First-principles data

BEEF-vdW gives LaPdZnGa2 [F222] a volume of 20.4 Å³/atom.
DFT (LDA) predicts that ordered Sc0.4In0.4Al0.2N [R3m] has a volume of 10.9 Å³/atom.
DFT (LDA) predicts that Li2CuAsS4 [I-42m] has a volume of 18.5 Å³/atom.
DFT-PBEsol gives AgInGe2O6 [R3] a volume of 10.6 Å³/atom.
DFT (LDA) predicts that NaCu2PSe4 [I-42m] has a volume of 21.5 Å³/atom.
PET-OMat-S (machine-learned potential) predicts that La4O [Pm-3m] has a volume of 28.1 Å³/atom.
GFN1-xTB (tight binding) predicts that TaSi3CGe3 [Pmm2] has a volume of 19.3 Å³/atom.
DFT (r2SCAN) gives SrCoCu2O4 [P4/mmm] (remark: doubtful) a volume of 13.3 Å³/atom.
DFT-PBEsol predicts that HfZrPb [P4/nmm] has a volume of 22.8 Å³/atom.
hybrid DFT (HSE06) predicts that ZnLa2 [P4/mmm] has a volume of 31.0 Å³/atom.
DFT (r2SCAN) predicts that vacancy-ordered double perovskite Rb2PtCl6 has a volume of 27.6 Å³/atom. In the lab, it shows a volume of 26.82 Å³/atom (diffraction).
HSE06+D3 gives SiSSe [C2/m] (2 GPa) a volume of 24.2 Å³/atom.